Calculated properties

* SrTe3 (P-42_1m, #113): B3LYP median energy of the optical transitions 3.789 eV
* Ga4AsSb3 (P-4m2, #115), neutral antimony on the gallium site (next to 2 As and 2 Sb), 32-atom cell, from the pure elements: PET-OMAD-S (machine-learned potential) formation energy 1.4 eV
* BaPt2InSn (P-1, #2), neutral tin on the indium site, 30-atom cell, from the pure elements: rev-vdW-DF2 (remark: doubtful: it includes the strain energy of another functional's geometry) formation energy -0.1 eV
* SnSi3C (Imm2), N substituting for C (next to 4 Sn), 1 in 10: DFT (r2SCAN) lattice constant a 3.711 Å, lattice constant b 3.755 Å, lattice constant c 26.37 Å, mean distance from the doped site to its 4 nearest neighbours 2.247 Å, change in volume per atom 0.064 %
* LaScNiP2 (P6_3mc, #186), (10-10) facet, 6.9 Å film: hybrid DFT (HSE06) work function 3.4 eV
* Pd4SiP (I4_1/amd, #141): PET-MAD-S 1.6 (machine-learned potential) shear modulus (Hill average) 43.70 GPa, Young's modulus (Hill average) 118.7 GPa, elastic constant C11 184.7 GPa, elastic constant C12 117.5 GPa, elastic constant C13 115.5 GPa, elastic constant C33 187.2 GPa
* Sr2IrGa2 (C2/m), neutral Ga interstitial, 30-atom cell: DFT (r2SCAN) density of states within about 0.4 eV of the Fermi level 0.601 states/eV per atom
* Sc4PtAu3 (Pmmm, #47), neutral gold on the scandium site (next to 4 Au, 4 Pt and 6 Sc), 32-atom cell: HISS density of states within about 0.4 eV of the Fermi level 0.440 states/eV per atom
* Li2CuRhO4 (P2/m, #10), gold-for-copper substitution, 1 in 4: DFT (r2SCAN) lattice constant a 5.362 Å, lattice constant b 2.853 Å, lattice constant c 5.801 Å, mean distance from the doped site to its 4 nearest neighbours 2.006 Å, change in volume per atom 3.631 %
* Ni3Cu3S8 (R-3m, #166), neutral interstitial nickel, 28-atom cell, from the pure elements: mBEEF (remark: doubtful: it includes the strain energy of another functional's geometry) formation energy 0.2 eV
* La2Pd4InSi3 (P-4m2), Pt substituting for Pd (site 3 of 3), 1 in 16: DFT (r2SCAN) density of states within about 0.4 eV of the Fermi level 0.527 states/eV per atom
* Mg3Zn4O7 (C2), neutral O vacancy (site 2 of 4), 28-atom cell, from the pure elements: DFT (r2SCAN) formation energy 4.6 eV
* AgInP2Se6 (P-31c, #163), free-standing 2D crystal, 1 layer: r2SCAN+rVV10 ionization energy 5.6 eV
* Ca3PBr3 (Pm-3m, #221): DSH computed widest gap near the Fermi level 3.358 eV, computed gap between filled and empty levels 3.358 eV
* BaPd4B (Pnma), (001) surface, 17.9 Å film: r2SCAN+SOC work function 2.9 eV
* CaPd2Au4 (I4/mmm, #139), (101) facet, 4.2 Å film: DFT (r2SCAN) mean distance to the nearest neighbour 2.784 Å, distance between the film's outermost nuclei 2.523 Å, shortest distance between two atoms 2.721 Å
* Cu2Zn3 (Fdd2, #43), neutral zinc vacancy (site 1 of 2), 30-atom cell: hybrid DFT (HSE06) (remark: doubtful) density of states within about 0.4 eV of the Fermi level 0.167 states/eV per atom
* Ca2Rh6B (Fm-3m, #225), (111) facet, 9.3 Å film: DFT (r2SCAN) surface energy 1.6 J/m2
* AuAg (Imma, #74), (001) facet, 14.2 Å film: MS-B86bl computed band gap 0.0 eV
* HfZr5C3O2 (Cm, #8): MACE-MPA-0 (machine-learned potential) shear modulus (Hill average) 100.2 GPa, Young's modulus (Hill average) 254.3 GPa, highest zone-centre vibration of the computed cell 553.0 cm⁻¹, energy of mixing from Zr6C3O2 and Hf6C3O2 in the C2/m structure -0.022 meV/atom, Poisson's ratio (Hill average) 0.269, longitudinal speed of sound in a polycrystal 6.424 km/s
* Hf3Ti2Se10 (C2/m, #12), free-standing 2D crystal, 2 layers: DFT (LDA) (remark: doubtful) work function 5.6 eV
* NaNiAsO4 (R-3), Mo substituting for As, 1 in 6: DFT-PBEsol net spin moment of the cell 11 μB, largest spin moment on one atom 1.492 μB
* HfZr3 (Pmm2, #25), neutral zirconium vacancy (site 3 of 3), 32-atom cell, Hf-rich: r2SCAN+SOC (remark: doubtful: it includes the strain energy of another functional's geometry) formation energy 2.5 eV
* CoNi2B (Cmcm, #63), (110) facet, 5.2 Å film: MACE-MPA-0 (machine-learned potential) surface energy 2.6 J/m2
* SrPdSb (I41md), (100) surface, 4.5 Å film: DFT (r2SCAN) (remark: doubtful) density of states within about 0.2 eV of the Fermi level 0.509 states/eV per atom
* Al7As5Sb2 (I-4m2, #119), neutral interstitial oxygen atom, 28-atom cell, from the pure elements: DFT-PBEsol formation energy -2.2 eV
* CaAu3Sn3 (P2_1/m, #11), (110) facet, 8.0 Å film: DFT-PBEsol density of states within about 0.2 eV of the Fermi level 0.371 states/eV per atom
* URuB4 (Cmmm, #65), neutral boron vacancy (site 3 of 3), 24-atom cell, from the pure elements: DFT-PBEsol formation energy 1.6 eV
* YCu11Zn (P-1), neutral Cu vacancy (next to 10 Cu), 26-atom cell, from the pure elements: PET-OMat-S (machine-learned potential) formation energy 1.0 eV
* Sn6Si3Ge (R3m, #160): DFT (r2SCAN) density 4.970 g/cm³, mean distance to the nearest neighbour 2.590 Å, lattice constant a 4.348 Å, lattice constant c 53.22 Å, mean distance from Ge to its 4 nearest neighbours 2.593 Å, mean distance from Si to its 4 nearest neighbours 2.615 Å
* CaNi2In2 (C2/m, #12), (010) facet, 6.0 Å film: HSE12s computed band gap 0.0 eV
* cadmium chloride (CdCl2) (R-3m, #166): HSE06@PBE computed band gap 4.8 eV; vs measured: band gap = 6.4 eV (single crystal, near-normal-incidence reflectance)